1. (PBr4)(IBr2) [P-421m]: r²SCAN+D4 net magnetic moment 0.0 μB/atom
2. KB5O9H2 [P21/c, no. 14]: DD-r²SCANH computed band gap 10.7 eV
3. GaOs [Pm-3m, no. 221], spin polarisation off: DFT (PBE) density 15.26 g/cm³, cohesive energy 5.39 eV/atom, states at Fermi level 0.77 per eV per atom
4. Al4Ga6Au2Pt3 [I4/mmm, no. 139]: r2SCAN meta-GGA computed band gap 0.0 eV
5. TaTe2 (tantalum(IV) telluride) [P-3m1, no. 164]: r²SCAN+D4 largest atomic moment 0.46 μB, magnetisation 0.00 T, size of the spin polarisation at Fermi level 0.0 %, lead of parallel spins over the best other order 0.0 meV per magnetic atom
6. Lu2TeI2 [R-3m, no. 166]: r²SCAN+rVV10 net magnetic moment 0.0 μB/atom
7. CaGdAlO4 (calcium gadolinium aluminum oxide) [C2/m, no. 12]: DFT (PBE) computed least direct gap 2.91 eV; vs experiment: CaGdAlO4 (I4/mmm): band gap 4.5 eV (single crystal)
8. Bi4O7 [P-1, no. 2]: DD-r²SCANH with spin-orbit coupling computed band gap 2.5 eV; vs experiment: band gap 1.89 eV (optical gap quoted from earlier work)
9. 3C-SiC [F-43m]: diffusion Monte Carlo on cohesion (with LDA's fixed nodes) cohesive energy by diffusion Monte Carlo 6.45 eV per atom; vs experiment: cohesive energy 6.34 eV per atom (β (cubic))
10. Cs2CuCoS2Cl [I-4m2]: r2SCAN meta-GGA largest atomic moment 2.19 μB, magnetisation 0.00 T, lead of parallel spins over the best other order -102 meV per magnetic atom
11. Y2H5Cl [P3m1]: r²SCAN+D4 formation energy -1.1 eV/atom
12. Fr5I3BrCl [R3m, no. 160]: r²SCAN+rVV10 formation energy -1.9 eV/atom
13. PbAl2O4 (lead aluminate) [Ama2, no. 40]: r²SCAN+rVV10 density 5.54 g/cm³, energy above competing phases 40 meV/atom, cohesive energy 5.87 eV/atom; vs experiment: PbAl2O4 (P21): density 5640 kg/m³
14. CsCuMoSe4 [I-4]: r2SCAN meta-GGA volume 30 Å³/atom
15. cubic perovskite monostrontium ruthenate: r2SCAN meta-GGA net magnetic moment 0.4 μB/atom; vs experiment: SrRuO3 (GdFeO3-type orthorhombic perovskite, Pnma): saturation moment per atom 0.32 μB (approximate)
16. MgLiF3 [R3c, no. 161]: r2SCAN meta-GGA density 2.97 g/cm³, energy above competing phases 13 meV/atom, cohesive energy 4.74 eV/atom
17. HgPrTlTe3 [Pnma, no. 62]: r²SCAN+rVV10 (remark: 4f moments left out) net magnetic moment 0.0 μB/atom
18. PdRuP [P4/nmm, no. 129]: r2SCAN meta-GGA volume 15 Å³/atom
19. MnVB4 [P6/mmm, no. 191]: r2SCAN meta-GGA net magnetic moment 0.1 μB/atom
20. VKCl3 [Pnma, no. 62]: r²SCAN+U+rVV10 largest atomic moment 2.50 μB, magnetisation 0.00 T, lead of parallel spins over the best other order -18 meV per magnetic atom
21. scheelite-type NH4ReO4 [I41/a, no. 88]: G0W0 with the Bethe-Salpeter equation (from r²SCAN) computed optical gap by G0W0 and the Bethe-Salpeter equation 4.42 eV, energy of the lowest direct exciton by G0W0 and the Bethe-Salpeter equation 4.42 eV, computed binding energy of the exciton that the optical gap counts 2.84 eV
22. Au3K2 [R-3m, no. 166]: r2SCAN meta-GGA formation energy -0.3 eV/atom
23. LuCl2F [P63/mmc]: r²SCAN+rVV10 formation energy -3.2 eV/atom
24. Ca3Br2F4 [I4/mmm, no. 139]: HSE06 hybrid DFT formation energy -3.5 eV/atom